Computed values

| Compound | Symmetry | Case | experiment | Functional | Remark | Result |
|---|---|---|---|---|---|---|
| CoAu2Zn5 | I4/mmm | - | - | DFT (r2SCAN) | - | a 3.957 Å; c 14.46 Å; crystallographic density D_x 11.44 g/cm^3; mean distance to the closest neighbouring atom 2.587 Å; minimum distance between any two atoms 2.563 Å |
| LiZr3 | I4/mmm | hafnium incorporated on the lithium sublattice, site fraction 1/8 | - | DFT (r2SCAN) | - | a 4.397 Å; c 8.953 Å; average nearest-neighbor distance at the 12-coordinate dopant site 3.132 Å; relative change in volume per atom 1.610 % |
| Ta3Ir | Pm-3n | - | - | DFT (r2SCAN) | - | a 5.146 Å |
| Al4CO4 | Cmc21 | Pb substituting for Al (site 3 of 3), 6.25% Pb | - | hybrid DFT (HSE06) | - | a 5.798 Å; lattice constant b 8.587 Å; c 9.197 Å; average nearest-neighbor distance at the 4-coordinate dopant site 2.259 Å; relative change in volume per atom 2.613 % |
| Rh7Al | Fm-3m | palladium incorporated on the rhodium sublattice (next to 2 Al and 10 Rh), site fraction 1/28 | - | DFT (r2SCAN) | - | a 7.594 Å; average nearest-neighbor distance at the 12-coordinate dopant site 2.702 Å; relative change in volume per atom 0.256 % |
| V2WMoSi8 | P2/m | niobium incorporated on the vanadium sublattice (site 2 of 2), site fraction 1/4 | - | DFT (r2SCAN) | - | a 6.364 Å; lattice constant b 3.188 Å; c 8.458 Å; average nearest-neighbor distance at the 10-coordinate dopant site 2.634 Å; relative change in volume per atom 2.026 % |
| Ti2Mo5 | R-3m | lead incorporated on the molybdenum sublattice (site 2 of 3), site fraction 1/20 | - | DFT (r2SCAN) | - | a 4.453 Å; c 19.43 Å; average nearest-neighbor distance at the 14-coordinate dopant site 2.977 Å; relative change in volume per atom 1.754 % |
| Ti2Zr2Se7Te | Pm | - | - | r2SCAN+rVV10 | - | a 6.416 Å; lattice constant b 3.701 Å; c 12.48 Å; crystallographic density D_x 5.372 g/cm^3; mean distance to the closest neighbouring atom 2.609 Å; ∠(a, c) of the conventional cell 90.09 ° |
| KLi3Ta4O12 | Im-3 | nitrogen incorporated on the oxygen sublattice, site fraction 1/24 | - | DFT (PBEsol) | - | a 7.624 Å; average nearest-neighbor distance at the 3-coordinate dopant site 2.072 Å; relative change in volume per atom 0.603 % |
| cubic perovskite BaNbO3 | Pm-3m | tantalum incorporated on the niobium sublattice, site fraction 1/8 | - | DFT (r2SCAN) | - | a 4.100 Å; average nearest-neighbor distance at the 6-coordinate dopant site 2.018 Å; relative change in volume per atom 0.012 % |
| uranium oxytelluride | P4/nmm | - | a = 4.012, c = 7.501 Å (diffraction) | DFT (PBEsol) | - | a 3.939 Å; c 7.393 Å |
| Hf3V2Se9Te | P3m1 | niobium incorporated on the vanadium sublattice (next to 6 Se), site fraction 1/6 | - | r2SCAN+D3(BJ) | - | a 3.671 Å; c 30.95 Å; average nearest-neighbor distance at the 6-coordinate dopant site 2.606 Å; relative change in volume per atom 0.744 % |
| AuZnGe | F-43m | - | - | DFT (r2SCAN) | - | a 6.076 Å |
| La6GeSe5 | C2/m | - | - | DFT (r2SCAN) | - | a 7.523 Å; lattice constant b 13.03 Å; c 7.530 Å; crystallographic density D_x 6.206 g/cm^3; mean distance to the closest neighbouring atom 3.039 Å; ∠(a, c) of the conventional cell 109.5 ° |
| ZrAu3Al2 | P6_3/mmc | palladium incorporated on the gold sublattice (11-fold site), site fraction 1/18 | - | DFT (r2SCAN) | - | a 4.411 Å; c 12.43 Å; average nearest-neighbor distance at the 11-coordinate dopant site 2.807 Å; relative change in volume per atom -0.419 % |
| In2PSb | P3m1 | silicon incorporated on the phosphorus sublattice, site fraction 1/9 | - | DFT (r2SCAN) | - | a 4.374 Å; c 7.316 Å; average nearest-neighbor distance at the 4-coordinate dopant site 2.594 Å; relative change in volume per atom -0.009 % |
| Rb3K3Pd3SiC5 | P31m | middle pair | - | hybrid DFT (HSE06) | - | a 9.326 Å; c 11.20 Å; minimum Si–Si separation 4.233 Å |
| O1-nickel dioxide | - | germanium incorporated on the nickel sublattice, site fraction 1/9 | - | r2SCAN+D3(BJ) | - | a 2.790 Å; c 4.382 Å; average nearest-neighbor distance at the 6-coordinate dopant site 1.899 Å; relative change in volume per atom 1.285 % |
| NpCo2 | Fd-3m | - | a = 7.043 Å (Laves phase, polycrystal) | DFT (PBEsol) | - | a 6.800 Å |
| LaAuZn2Si | C2 | - | - | DFT (r2SCAN) | - | a 6.048 Å; lattice constant b 10.58 Å; c 4.266 Å |
| Au6Ag2Zn3 | C2/m | Mg substituting for Ag, 1 in 6 | - | DFT (r2SCAN) | doubtful: the k-mesh, or the interpolation on it, may be too coarse | a 9.501 Å; lattice constant b 3.738 Å; c 10.62 Å |
| ErOs2Si2 | I4/mmm | - | a = 4.116, c = 9.627 Å (diffraction) | DFT (PBEsol) | - | a 4.115 Å; c 9.659 Å; crystallographic density D_x 12.26 g/cm^3; mean distance to the closest neighbouring atom 2.534 Å; minimum distance between any two atoms 2.378 Å |
| Y6GaBi2 | P31m | - | - | DFT (r2SCAN) | - | a 8.350 Å; c 4.310 Å |
| In4Al3N7 | I-4m2 | carbon incorporated on the nitrogen sublattice (site 3 of 4), with 14.3% carbon | - | DFT (r2SCAN) | - | a 3.317 Å; c 34.09 Å; average nearest-neighbor distance at the 4-coordinate dopant site 2.121 Å; relative change in volume per atom 1.826 % |
| Ru3CoNiAl5 | P4mm | - | - | DFT (r2SCAN) | - | a 2.954 Å; c 14.48 Å |
| HfTi4N4 | I4/m | bismuth incorporated on the titanium sublattice, site fraction 1/16 | - | DFT (r2SCAN) | - | a 6.907 Å; c 4.279 Å; average nearest-neighbor distance at the 5-coordinate dopant site 2.439 Å; relative change in volume per atom 3.548 % |
| TaNiSi | R-3m | - | - | DFT (r2SCAN) | - | a 3.864 Å; c 20.90 Å; crystallographic density D_x 9.873 g/cm^3; mean distance to the closest neighbouring atom 2.370 Å; minimum distance between any two atoms 2.323 Å |
| SrCa2O3 | P-3m1 | selenium incorporated on the oxygen sublattice (next to 3 Ca and 3 Sr), site fraction 1/12 | - | DFT (r2SCAN) | - | a 3.560 Å; c 8.747 Å; average nearest-neighbor distance at the 6-coordinate dopant site 2.720 Å; relative change in volume per atom 6.754 % |
| α-strontium metasilicate | - | indium incorporated on the strontium sublattice (site 2 of 2), site fraction 1/6 | - | hybrid DFT (HSE06) | - | a 12.27 Å; lattice constant b 7.183 Å; c 10.93 Å; relative change in volume per atom -0.378 % |
| ilmenite magnesium metatitanate | - | lutetium incorporated on the titanium sublattice, site fraction 1/8 | - | DFT (r2SCAN) | - | a 5.102 Å; c 13.93 Å; average nearest-neighbor distance at the 6-coordinate dopant site 2.159 Å; relative change in volume per atom 2.307 % |
| PuCoAl | P-62m | lutetium incorporated on the plutonium sublattice, site fraction 1/9 | - | DFT (PBEsol) | doubtful | a 6.585 Å; c 3.915 Å; average nearest-neighbor distance at the 15-coordinate dopant site 3.082 Å; relative change in volume per atom -0.247 % |
| CsTaP2O8 | C2/m | Cl substituting for O (site 2 of 3), 1 in 24 | - | DFT (r2SCAN) | - | a 8.835 Å; lattice constant b 5.313 Å; c 8.862 Å; average nearest-neighbor distance at the doped site 2.029 Å; relative change in volume per atom 2.131 % |